[PET-OMat-S (machine-learned potential)] SnGe3Si2N8 (#6), +0.5% biaxial strain in the (001) plane: strain energy = 0.497 meV atom⁻¹, average in-plane normal stress (+ tensile, − compressive) = 1.289 GPa
[GGA-PBE] Li2MgPb (Fm-3m), on the lattice of Li2CdPb: density of states within about 0.2 eV of the Fermi energy = 0.269 states/eV per atom, mean Fermi velocity ⟨vF⟩ = 8.388 10⁵ m/s, ħω_p (directional average) = 5.038 eV, (ρλ)_avg over directions = 17.62 10⁻¹⁶ Ω m²
[PET-OMAD-S (machine-learned potential)] BaTaTe3 (#194): ΔEf = -0.82 eV/atom
[rev-vdW-DF2] SnGeSe4 (#164): ΔEf = -0.21 eV/atom
[SevenNet-l3i5+D3(BJ) (machine-learned potential)] Cs2YAsSe (#187): min. optical phonon freq. at Γ (imag. as negative) = 16.25 cm⁻¹
[r²SCAN] Na2CoSnO4 (#12), +2% biaxial strain in the (001) plane: lattice parameter a = 11.03 Å, b lattice parameter = 3.175 Å, c-axis lattice parameter = 5.402 Å, volumetric mass density = 5.133 g/cm3, ⟨dNN⟩ = 2.160 Å, shortest bond length from Co to its first coordination sphere = 2.147 Å
[GGA-PBE] CaPtCdSn (Amm2), +1.5% biaxial strain in the (010) plane: calculated energy band gap = 0.00 eV
[WC] HfTi3O8 (#12), +1.5% uniaxial strain along [001]: calculated energy band gap = 1.85 eV
[PBE+D3(BJ)] AsGaSe2Te (#160), on the lattice of InGaSe2Te (remark: doubtful: the gap is so narrow that the bands may be crossed or inverted): calculated minimum direct energy gap = 0.395 eV
[PBE+D3] zinc telluride (#180): average volume per atom = 26.0 Å^3/atom [expt.: ZnTe (F-43m): volume = 28.08 Å³/atom (diffraction)]
[r²SCAN] GaIn2AsSb2 (#44): average volume per atom = 30.7 Å^3/atom
[PET-OMat-S (machine-learned potential)] Ga2CO (#156), -1% uniaxial strain along [11-20]: strain energy = 0.789 meV atom⁻¹, longitudinal stress in uniaxial tension (+) or compression (−) = -2.097 GPa
[GLLB-SC] thortveitite-type indium disilicate, at 5 GPa: calculated minimum direct energy gap = 5.570 eV
[GGA-PBE] TaMn2 (#194) (remark: doubtful): maximum site-projected spin moment = 0.444 μ_B
[PET-OMat-S (machine-learned potential)] antifluorite magnesium stannide, at 6 GPa: average volume per atom = 23.4 Å^3/atom [expt.: Mg2Sn (Fm-3m) at ambient pressure: volume = 25.80 Å³/atom (diffraction)]
[DFT-LDA] WMoRu5Ir (#38), +1.2% shear strain between [100] and [001]: density of states within about 0.2 eV of the Fermi energy = 0.861 states/eV per atom, strain energy = 1.268 meV atom⁻¹, shearing stress = 2.431 GPa